DFT results

formula	case	method	lowest optical phonon at the zone centre (negative if imaginary) [cm⁻¹]	mean electronic relative permittivity	long-wavelength refractive index (mean over directions)	birefringence (extraordinary less ordinary index)	observed
NaCl-type NaBr	(001) in-plane biaxial strain of -3.6%	AM05	97.38	2.900	1.703	0.003	unstrained NaBr (Fm-3m): refractive index = 1.6412 (at 589.3 nm); unstrained NaBr (rocksalt, Fm-3m): electronic permittivity = 2.6 (long-wavelength electronic)